When InMnRh2 [P4/mmm] is calculated with r2SCAN, the magnetic moment per atom is 1.16 μB/atom.
When V2CoNiSi2 [P-4m2] (+1% biaxial strain in the (001) plane) is calculated with AM05 (remark: doubtful), the magnetic moment per atom is 0.00 μB/atom.
When Mg2O3V [C2/m] is calculated with HSE06, the magnetic moment per atom is 0.00 μB/atom.
We ran PBEsol on Cu2GaO4V [P-6m2] (using the Cu2AlGaO4 cell parameters) and found that its magnetic moment per atom is 0.25 μB/atom.
We ran HSE06+D3(BJ) on SnTaVS6 [P-31m] (remark: not the ground state) and found that its magnetic moment per atom is 0.15 μB/atom.
When URhIn [P-62m] (+1.5% biaxial strain in the (0001) plane) is calculated with HSE12, the magnetic moment per atom is 0.79 μB/atom.
We ran HSE06 on vacancy-ordered double perovskite Br6MoRb2 and found that its magnetic moment per atom is 0.22 μB/atom.
When Ca2MgO6Rh [R-3] (biaxially strained by -3.6% in the (0001) plane, cell otherwise fixed) is calculated with PBEsol (remark: not the ground state), the magnetic moment per atom is 0.00 μB/atom.
When Co9Fe2Pd [P3m1] is calculated with MS-PBEl, the magnetic moment per atom is 1.73 μB/atom.
We ran rev-vdW-DF2+SOC on Ca2MnI6 [P-31m] and found that its magnetic moment per atom is 0.56 μB/atom.
When FePt2Ga [I4/mmm] (+2% uniaxial strain along [001]) is calculated with WC, the magnetic moment per atom is 0.83 μB/atom.
We ran r2SCAN on Cl4FK2Ti [P4/mmm] and found that its magnetic moment per atom is 0.12 μB/atom.
When V2Pt2S6TeSe [P1] is calculated with HSE06+D3(BJ), the magnetic moment per atom is 0.17 μB/atom.
We ran PBEsol on Ni7Pt [Cmmm] (biaxially strained by +2.4% in the (001) plane, cell otherwise fixed) and found that its magnetic moment per atom is 0.62 μB/atom.
When Al2Pd5U [I4/mmm] is calculated with HISS, the magnetic moment per atom is 0.26 μB/atom.
We ran PBEsol+U on BaCrLi2O4 [I-42m] (magnetic ordering: 90° spiral) and found that its magnetic moment per atom is 0.00 μB/atom.
When Al5MoRh4 [P4/mmm] is calculated with SCAN, the magnetic moment per atom is 0.08 μB/atom.
When Ni3Si [Fm-3m] (on the lattice of Mn3Si) is calculated with PBEsol, the magnetic moment per atom is 0.00 μB/atom.
We ran HSEsol on Y2MnS4 [Fd-3m] and found that its magnetic moment per atom is 0.71 μB/atom.
When Cs2CuMnI5Cl [Fmm2] (spins up-up-down) is calculated with BEEF-vdW, the magnetic moment per atom is 0.13 μB/atom.
When CrCs2F6Na [Fm-3m] is calculated with LDA+U, the magnetic moment per atom is 0.30 μB/atom.
We ran r2SCAN on TlPVO4 [C2/c] and found that its magnetic moment per atom is 0.00 μB/atom.
We ran HSE06 on BiGaNi2O6 [R3] and found that its magnetic moment per atom is 0.20 μB/atom.
We ran r2SCAN on Ni4SbZr [F-43m] (-1.2% biaxial strain parallel to (001)) and found that its magnetic moment per atom is 0.18 μB/atom.
When Co2ErZr [Fm-3m] (+1.5% biaxial strain parallel to (110)) is calculated with HISS, the magnetic moment per atom is 1.08 μB/atom.
We ran PBEsol on Nb2CoIrPt8 [P-4m2] (remark: doubtful: two programs disagree under PBEsol) and found that its magnetic moment per atom is 0.14 μB/atom.
In the lab, unstrained Co2FeSi (Fm-3m) shows a saturation moment per atom of 1.48 μB (1.8 K, SQUID magnetometry). When Co2FeSi [Fm-3m] (+3% uniaxial strain along [111], other dimensions held) is calculated with r2SCAN, the magnetic moment per atom is 1.50 μB/atom.
When Ba2LaCoO6 [Fm-3m] (+2% biaxial strain in the (001) plane) is calculated with PBEsol, the magnetic moment per atom is 0.20 μB/atom.
When Mn4Co3Pt [P4/mmm] is calculated with OFR2, the magnetic moment per atom is 2.13 μB/atom.
When AgCoCu2 [P2/m] is calculated with optB86b-vdW, the magnetic moment per atom is 0.34 μB/atom.
We ran PBEsol on FeNi3Pt [Cmcm] and found that its magnetic moment per atom is 1.04 μB/atom.
When MnSn2TiY [I-4m2] is calculated with mBEEF (remark: doubtful), the magnetic moment per atom is 0.30 μB/atom.